orthorhombic RhPt<sub>2</sub>Zn [Cmmm], neutral zinc vacancy (VZn), 32 atoms/cell by PBEsol → density of states within about 0.4 eV of the Fermi level 0.778 states/eV per atom
CoTeI [C2/m], sheet, 1 layer by HSEsol → ionization energy 5.43 eV
SrScP [P4/nmm], (100) surface, 16.6 Å film by HSE03 → work function 3.12 eV
tetragonal Mo<sub>2</sub>RuAl<sub>5</sub> [P4/mmm], iron on the ruthenium site (FeRu), site fraction 1/4 by PBEsol → substitution energy -0.42 eV
Sc4Ni2GaGe4 [C2/m], (110) surface, 7.6 Å film by PBEsol → surface energy 1.84 J/m2
D019 WIr3 [P63/mmc] by optB88-vdW → volume 14.7 Å³/atom; vs experiment: volume 14.35 Å³/atom (diffraction)
trigonal Ti<sub>2</sub>TaC<sub>2</sub>N [P-3m1], neutral carbon vacancy (VC), 24 atoms/cell by r2SCAN → mean outward shift of the defect site's first shell of neighbours 0.057 Å, largest shift of a host atom 0.074 Å
tetragonal CaMg<sub>14</sub>Zr [P4/mmm], neutral calcium on the magnesium site (CaMg) (site 4 of 5), 32 atoms per supercell, pure elements as reference by PBEsol → defect formation energy 0.29 eV
wurtz-stannite MgCu<sub>2</sub>SiSe<sub>4</sub>, platinum on the silicon site (PtSi), site fraction 1/4 by r2SCAN+SOC (remark: doubtful: it includes the strain energy of another functional's geometry) → substitution energy 2.19 eV
ZnBi<sub>2</sub>F<sub>12</sub>, oxygen on the fluorine site (OF) (site 2 of 6) in a sheet, dopant: O, 2.78% by HISS → ionization energy 12.40 eV
Ca2Y2Au3 [R-3m] by PET-MAD-S 1.6 (machine-learned potential) (remark: without LO-TO splitting) → top optical phonon 207 cm-1
trigonal Ba<sub>3</sub>HfSn<sub>2</sub>O<sub>9</sub> [P-3m1], vanadium on the tin site, site fraction 1/6 by vdW-DF-cx → net spin moment of the cell 1 μB, largest spin moment on one atom 0.939 μB
(001)-oriented tetragonal PdCu<sub>2</sub> surface [I4/mmm], film 4.5 angstroms in thickness by vdW-DF-cx → density of states within about 0.2 eV of the Fermi level 0.396 states/eV per atom
trigonal Ti<sub>3</sub>TaIn<sub>2</sub>C<sub>2</sub> [P3m1], zirconium on the tantalum site (ZrTa), site fraction 1/4 by PBEsol → substitution energy -0.28 eV
Cr2Fe5 [I4/mmm] by r2SCAN → density of states within about 0.2 eV of the Fermi level 0.685 states/eV per atom, spin polarisation near the Fermi level 19.58 %, largest spin moment on one atom 2.734 μB
tetragonal TiPt<sub>5</sub>P [P4/mmm], neutral titanium vacancy (VTi), 28 atoms per supercell, pure elements as reference by MACE-MPA-0 (machine-learned potential) → defect formation energy 3.35 eV